First-principles data

Within DFT (PBE), orthorhombic CoCu4In (Cmc2_1) is found to have a maximum site-projected spin moment of 1.470 μ_B. Within DFT (PBE), Ba2LaRuO6 (R-3) (at 2.5 GPa) is found to have a maximum site-projected spin moment of 1.987 μ_B. Measurements on Ba2LaRuO6 (P-1) at ambient pressure find an ordered moment of 1.96 μB (powder, for Ru, neutron diffraction). orthorhombic PdMnBO4 (Pnma) was studied in r2SCAN meta-GGA, where its maximum site-projected spin moment equals 3.940 μ_B. monoclinic K2Ti3VO9 (C2/m) was studied in PBE+U, where its maximum site-projected spin moment equals 1.030 μ_B. Within DFT (PBEsol), rhombohedral Fe2Co4InAl (R-3m) (+2.4% biaxial strain in the (0001) plane) is found to have a maximum site-projected spin moment of 2.764 μ_B, an E_strained − E_unstrained of 15.57 meV per atom and an avg. in-plane stress (+ = tension) of 8.659 GPa. orthorhombic lutetium nickelate was studied in PBE+U, where its maximum site-projected spin moment equals 1.330 μ_B. In experiments on LuNiO3 (Pnma), the ordered moment is 1.4 μB (for Ni, the larger of two Ni sites' moments, at 2 K, by neutron diffraction, on a powder). Within r2SCAN meta-GGA, tetragonal Sr2NiTl2O6 (I4/mmm) is found to have a maximum site-projected spin moment of 0.060 μ_B. monoclinic RbV4O10 (C2/m) was studied in r2SCAN meta-GGA, where its maximum site-projected spin moment equals 0.430 μ_B. Within PW91, trigonal NbW3CrN5 (P3m1) (remark: doubtful) is found to have a maximum site-projected spin moment of 0.507 μ_B. beta-Mn2V2O7 (C2/m) was studied in PBE+U, where its maximum site-projected spin moment equals 4.570 μ_B. Experiment gives Mn2V2O7 (alpha, triclinic, P-1) an ordered moment of 5.19 μB (single crystal, for Mn, 4 K, single-crystal neutron diffraction refinement). Ti2NbVO8 (Cmm2) was studied in rev-vdW-DF2, where its maximum site-projected spin moment equals 1.489 μ_B. trigonal LiNi6Ag2F18 (P321) was studied in PBE+U, where its maximum site-projected spin moment equals 1.840 μ_B. Within PBE+U, V3O7F (Cmmm) is found to have a maximum site-projected spin moment of 0.000 μ_B. Within PBE+U, triclinic Mn8CoNiO10 (P1) is found to have a maximum site-projected spin moment of 4.570 μ_B. Within DFT (PBEsol), Co2AlO4 spinel is found to have a maximum site-projected spin moment of 2.752 μ_B. Within r2SCAN meta-GGA, LiCu2F5 (Cmcm) (+2.4% uniaxial strain along [001]) is found to have a maximum site-projected spin moment of 0.785 μ_B. Within HSE06 hybrid DFT, trigonal ScVF6 (P-31m) is found to have a maximum site-projected spin moment of 1.551 μ_B. Within DFT (PBE), W2VN3 (P-6) (remark: doubtful: the smearing may have much effect on the result) is found to have a maximum site-projected spin moment of 0.001 μ_B. triclinic Rb3Mn2VO6 (P-1) was studied in r2SCAN meta-GGA, where its maximum site-projected spin moment equals 3.670 μ_B. tetragonal Sn2FeNbO6 (P4/mmm) (at 6 GPa) was studied in DFT (PBEsol) (remark: doubtful), where its maximum site-projected spin moment equals 2.177 μ_B. Within DFT-LDA, orthorhombic CdNiO2 (Pmmm) is found to have a maximum site-projected spin moment of 1.320 μ_B. Within r2SCAN meta-GGA, rhombohedral Mn3TeO6 (manganese orthotellurate) (R-3) (-1.5% biaxial strain in the (11-20) plane) (remark: not the ground state) is found to have a maximum site-projected spin moment of 4.536 μ_B, an E_strained − E_unstrained of 3.927 meV per atom and an avg. in-plane stress (+ = tension) of -3.321 GPa. Pd2Ni3Si3As6 (I-43m) was studied in DFT (PBE), where its maximum site-projected spin moment equals 0.000 μ_B. Within r2SCAN meta-GGA, orthorhombic NdOBr (neodymium oxybromide) (Cmme) (+1.5% uniaxial strain along [100]) is found to have a maximum site-projected spin moment of 2.683 μ_B. Within DFT (PBE), triclinic Na2H4NiSe2O10 (P-1) (+2% biaxial strain in the (100) plane, other dimensions held) is found to have a maximum site-projected spin moment of 1.610 μ_B, an E_strained − E_unstrained of 1.905 meV per atom and an avg. in-plane stress (+ = tension) of 1.760 GPa. rhombohedral Mn2ZrTiO6 (R3) was studied in LDA+U (remark: not the ground state), where its maximum site-projected spin moment equals 4.575 μ_B. Within PBE+U, hexagonal CsNiZn3F9 (P-6c2) is found to have a maximum site-projected spin moment of 1.840 μ_B. trigonal CaMn2SbBi (P3m1) was studied in RPBE, where its maximum site-projected spin moment equals 3.465 μ_B. Within r2SCAN meta-GGA, Bi4MnFe7O18 (P1) is found to have a maximum site-projected spin moment of 4.090 μ_B. CdI2-type cobalt(II) bromide was studied in DFT (PBE), where its maximum site-projected spin moment equals 2.372 μ_B. Measurements on it find an ordered moment of 2.8 μB (for Co, neutron diffraction). Within PBEsol+U, rhombohedral bismuth ferrite (R3c) is found to have a maximum site-projected spin moment of 4.268 μ_B. Measurements on it find an ordered moment of 3.8 μB (for Fe, approximate). orthorhombic NaCuCoO2 (Pnma) was studied in PBE+U, where its maximum site-projected spin moment equals 2.240 μ_B.